Simulation summary

baddeleyite-type TaNO
functional: r²SCAN
volume: 10.7 Å³ per atom
experiment: volume 10.76 Å³/atom (diffraction)

Al2LaYO6 [#164]
functional: MACE-MPA-0+D3(BJ) (machine-learned potential)
formation energy: -3.36 eV per atom

BiAsSe2Te [#160]
functional: PET-MAD-S 1.6+D3(BJ) (machine-learned potential)
bulk modulus: 36 GPa

Ga2AlInN3P [#6], -1% biaxial strain parallel to (001)
functional: RPBE
energy relative to the unstrained cell: 2.365 meV/atom
mean in-plane stress, positive in tension: -2.471 GPa

BiRuY [#216]
functional: SCAN
remark: without LO-TO splitting
highest zone-center phonon frequency: 151 cm⁻¹

Ga2PAs [R3m]
functional: GGA-PBEsol
formation energy: -0.35 eV per atom

AgCs4F5 [#12]
functional: SevenNet-l3i5 (machine-learned potential)
shear modulus (Hill average): 5.05 GPa
Young's modulus (Hill average): 11.98 GPa
Poisson's ratio (Hill average): 0.186
longitudinal speed of sound in a polycrystal: 1.817 km/s
transverse speed of sound in a polycrystal: 1.129 km/s
elastic Debye temperature: 118.2 K

ordered Al0.5Ga0.5P [#115], -3% biaxial strain parallel to (001)
functional: GGA-PBEsol
volume: 19.6 Å³ per atom

ZrCo6Ge3Si3 [P-6m2]
functional: DFT-LDA
density of states within about 0.4 eV of the Fermi level: 0.694 states/eV per atom

GaTlSe2 [#140]
functional: PET-OMAD-S (machine-learned potential)
formation energy: -0.53 eV per atom

MoHfLi2O6 [#146]
functional: GGA-PBEsol
lattice constant a: 5.215 Å
lattice constant c: 14.09 Å
density: 5.770 g/cm³
mean distance to the nearest neighbour: 1.936 Å
shortest distance from O to its first shell of neighbours: 1.827 Å
longest distance from O to its first shell of neighbours: 2.108 Å

cubic Cs3Sb [#225], under biaxial strain of +2.4% in the (110) plane, other dimensions fixed
functional: GGA-PBE
energy relative to the unstrained cell: 3.785 meV/atom
mean in-plane stress, positive in tension: 0.486 GPa

Ga2Co3Sm [#191]
functional: GGA-PBE
formation energy: -0.34 eV per atom

MoW3S4Se4 [#6], -1.5% uniaxial strain parallel to [010]
functional: GFN1-xTB (tight binding)
hole mass (harmonic mean over directions): 0.802 m_e
energy relative to the unstrained cell: 2.336 meV/atom
uniaxial stress, positive in tension: -2.804 GPa

CdZnO2 [R3m], +3.38% shear strain between [11-20] and [0001]
functional: PET-OMat-S (machine-learned potential)
energy relative to the unstrained cell: 1.216 meV/atom
shear stress: 0.775 GPa

Co2PAsSe6 [#8]
functional: rev-vdW-DF2
density: 5.530 g/cm³
mean distance to the nearest neighbour: 2.332 Å
lattice constant a: 6.225 Å
lattice constant b: 10.77 Å
lattice constant c: 6.510 Å
β of the conventional cell: 106.2 °

CdBeSi2P4 [#82], under 8 GPa
functional: GGA-PBE
static dielectric constant: 12.0

PbSnSi2Ge4 [#42], -3% biaxial strain parallel to (001)
functional: DFT-LDA
density of states within about 0.2 eV of the Fermi level: 0.038 states/eV per atom
energy relative to the unstrained cell: 17.30 meV/atom
mean in-plane stress, positive in tension: -3.935 GPa

Al2GaB2N5 [#160], R3m-ordered, unlike-pair fraction 25%
functional: GGA-PBEsol
lattice constant a: 2.917 Å
lattice constant c: 35.95 Å
density: 4.050 g/cm³
mean distance to the nearest neighbour: 1.696 Å

GaAl2In3Se4Te2, free-standing 2D crystal
functional: PBE0@PBE
ionization potential: 6.34 eV

In3SbAs2 [P3m1]
functional: GGA-PBEsol
volume: 30.2 Å³ per atom

B1 ZrN
functional: LDA+SOC
density of states within about 0.2 eV of the Fermi level: 0.327 states/eV per atom
mean Fermi velocity: 10.28 10⁵ m/s

TaGa [#65], -1.5% uniaxial strain parallel to [010]
functional: GGA-PBE
longest distance from Ga to its first shell of neighbours: 3.028 Å
mean transverse strain: 0.552 %

ScPb2BiO6 [P4/mmm]
functional: WC
remark: doubtful: the gap is so narrow that the bands may be crossed or inverted
computed band gap: 0.14 eV

CdZnSn2O6 [R3], +2.25% uniaxial strain along [0001], other dimensions held
functional: GGA-PBEsol
hole mass (harmonic mean over directions): 2.446 m_e
energy relative to the unstrained cell: 3.131 meV/atom
uniaxial stress, positive in tension: 3.933 GPa

sphalerite-type CdSe, -3% uniaxial strain parallel to [001]
functional: GGA-PBE
density: 5.360 g/cm³
mean distance to the nearest neighbour: 2.681 Å
shortest distance from Cd to its first shell of neighbours: 2.681 Å
longest distance from Cd to its first shell of neighbours: 2.681 Å
mean transverse strain: 1.239 %
experiment: unstrained CdSe (zincblende, F-43m): density 5.67 g/cm³

InScY2N4 [#160], -0.5% biaxial strain parallel to (11-20)
functional: GGA-PBE
lattice constant a: 3.377 Å
lattice constant c: 32.44 Å
density: 6.097 g/cm³
mean distance to the nearest neighbour: 2.348 Å
shortest distance from Sc to its first shell of neighbours: 2.280 Å
longest distance from Sc to its first shell of neighbours: 2.356 Å

InP [#166]
functional: GGA-PBE
mean electron effective mass: 0.06 electron masses
experiment: InP (phase not stated): electron mass 0.077 m_e (single crystal, 77 K, n-type, band-edge mass extrapolated to zero field, infrared cyclotron resonance)

zinc-blende CdS, under biaxial strain of +1.5% in the (111) plane, other dimensions fixed
functional: GGA-PBE
energy relative to the unstrained cell: 4.406 meV/atom
mean in-plane stress, positive in tension: 1.747 GPa

NiCoGeSi [#26], +1.5% uniaxial strain parallel to [100]
functional: DFT-LDA
density of states within about 0.2 eV of the Fermi level: 0.352 states/eV per atom

kesterite SnZnCu2Se4 [#82]
functional: PBE+D3(BJ)
formation energy: -0.26 eV per atom
experiment: formation enthalpy -392 kJ/mol, or -0.5079 eV/atom (calorimetry of direct synthesis from the elements)

spinel Ga2ZnO4
functional: PBE0@PBE
computed band gap: 5.02 eV